| Formula | Symmetry | System | Functional | Computed band gap [eV] | observed |
|---|---|---|---|---|---|
| alpha-AlLiO2 | - | at 3 GPa | GW (G₀W₀@PBE) | 9.19 | - |
| TlGaNP | R3m | at 3 GPa | r²SCAN+D3(BJ) | 0.00 | - |
| NaLaTi2O6 | Amm2 | +5.4% shear strain between [010] and [001] | PBE | 2.26 | - |
| β-Si3N4 | P63/m | +3.6% biaxial strain in the (0001) plane, other dimensions held | HSE06@PBE | 5.46 | unstrained Si3N4 (amorphous): band gap 4.8 eV (photoelectron spectroscopy) |
| monoclinic Bi4PO4I | C2/m, no. 12 | - | HSE06 | 1.03 | - |
| hexagonal AlGaSc2O6 | P-6m2, no. 187 | - | RPBE | 3.55 | - |
| tetragonal ordered Ge0.5Si2.5N4 | I-4, no. 82 | +3% biaxial strain in the (110) plane, other dimensions held | PBEsol+D3(BJ) | 2.82 | - |
| CsCl-type RbI | Pm-3m | -1% biaxial strain in the (001) plane | HSE06@PBE | 4.51 | unstrained RbI (Fm-3m): optical gap 5.7 eV (lowest absorption peak) |
| tetragonal Zr2CaBaO6 | P4/mmm, no. 123 | - | PBEsol | 3.14 | - |
| rhombohedral ZrLi8O6 | R-3, no. 148 | - | HSE06 | 6.71 | - |
| rhombohedral ZnSiN2 | R3m, no. 160 | - | HSE06 | 1.84 | - |
| TiHfS2Se2 | - | two-dimensional crystal, -1.6% biaxial strain in its plane | optB86b-vdW | 0.00 | - |
| tetragonal Ru2VTa | P4/mmm, no. 123 | -0.75% biaxial strain in the (001) plane | PBEsol | 0.00 | - |
| orthorhombic NbTi5 | Pmmm, no. 47 | +2.4% biaxial strain in the (010) plane, other dimensions held | PBE | 0.00 | - |
| K2TaNbO6 | Fm-3m | - | GW (G₀W₀@PBE) | 3.00 | KTa0.5Nb0.5O3 (alloy): band gap 3.6 eV |
| Ge4SSe3 | Pm | -2.4% biaxial strain in the (001) plane, other dimensions held | HSE06@PBE | 0.81 | GeS0.25Se0.75 (alloy, Pnma): band gap 1.27 eV (nanostructure, diffuse reflectance) |